{"formula": "ThPd2Si2", "sg": "I4/mmm", "xc": "AM05", "DOS near EF (about ±0.2 eV) [states/eV per atom]": 0.449}
{"formula": "ZnSe", "xc": "DFT-PBE", "remark": "doubtful", "εs": 11, "measured": "static permittivity 9.1 (unclamped)"}
{"formula": "L10 FeNi", "sg": "P4/mmm", "case": "at 1.5 GPa", "xc": "DFT-r2SCAN", "lattice parameter a [Å]": 2.509, "c-axis lattice parameter [Å]": 3.521, "density [g/cm3]": 8.583, "mean distance to the closest neighbouring atom [Å]": 2.499, "average Ni-site bond length (12 nearest neighbors) [Å]": 2.502, "measured": "FeNi (tetrataenite, P4/mmm) at ambient pressure: density 8.275 g/cm³ (calculated from cell); FeNi (tetrataenite, tetraauricupride type, P4/mmm) at ambient pressure: a = 2.533, c = 3.582 Å (primitive tetragonal cell, Z=1)"}
{"formula": "BaAg2S2", "sg": "P-3m1", "case": "biaxial ε∥ = -3%, (10-10) plane", "xc": "DFT-PBEsol", "c-axis lattice parameter [Å]": 6.933, "density [g/cm3]": 6.223, "mean distance to the closest neighbouring atom [Å]": 2.677, "shortest S–X distance (X in the first shell) [Å]": 2.582, "maximum distance from S to its first-shell neighbors [Å]": 2.628, "out-of-plane strain ε⊥ for the (10-10) orientation [%]": 2.689, "measured": "unstrained BaAg2S2 (P-3m1): a = 4.386, c = 7.194 Å (X-ray diffraction)"}
{"formula": "half-Heusler ZrCoBi", "case": "-0.75% uniaxial deformation along [110]", "xc": "DFT-PBEsol", "εs": 29}
{"formula": "RePd9", "sg": "P-6m2", "xc": "DFT (LDA)", "calculated VBM–CBM gap [eV]": 0.0}
{"formula": "Be2InN2Cl", "sg": "P-6m2", "xc": "DFT-PBE", "enthalpy of formation [eV/atom]": -0.3}
{"formula": "LuAlTa2O8", "sg": "P2", "xc": "DFT-PBE", "CBM effective mass [m₀]": 3.01}
{"formula": "CsPbSnBr5", "sg": "Fmmm", "case": "keeping the CsPbSnCl5 lattice", "xc": "DFT-r2SCAN", "calculated VBM–CBM gap [eV]": 2.9}
{"formula": "HgZn2SeTe2", "sg": "P3m1", "case": "biaxially strained by -3.6% in the (0001) plane, cell otherwise fixed", "xc": "PBEsol0", "calculated VBM–CBM gap [eV]": 0.5}
{"formula": "SnZnSeTe", "sg": "R3m", "xc": "PBE+D3(BJ)", "mean atomic volume [A^3/atom]": 30}
{"formula": "delta-MoN", "sg": "P63mc", "case": "-2% uniaxial deformation along [0001]", "xc": "PET-OMat-S (machine-learned potential)", "mean atomic volume [A^3/atom]": 10, "measured": "unstrained MoN (P63mc): volume 10.01 Å³/atom (diffraction)"}
{"formula": "Mn2FePd3", "sg": "Cmmm", "xc": "DFT (LDA)", "DOS near EF (about ±0.2 eV) [states/eV per atom]": 1.095, "spin polarisation of the electronic states near the Fermi level [%]": -20.33, "maximum local spin moment [Bohr magnetons]": 3.248}
{"formula": "SrGa2As2", "sg": "P21/c", "case": "biaxial ε∥ = -3%, (001) plane", "xc": "HSE06@PBE", "remark": "doubtful: the k-points may have missed a band edge, or a crossing of bands", "calculated VBM–CBM gap [eV]": 1.5}
{"formula": "PbHgSeTe", "sg": "P4/mmm", "case": "at 6 GPa", "xc": "SCAN", "DOS near EF (about ±0.2 eV) [states/eV per atom]": 0.235, "average electron speed at the Fermi level [10⁵ m/s]": 8.136}
{"formula": "W3Ge2Si4", "sg": "Cm", "xc": "PET-OMat-S (machine-learned potential)", "softest optical mode frequency at q = 0 (negative if unstable) [cm^-1]": 143.0}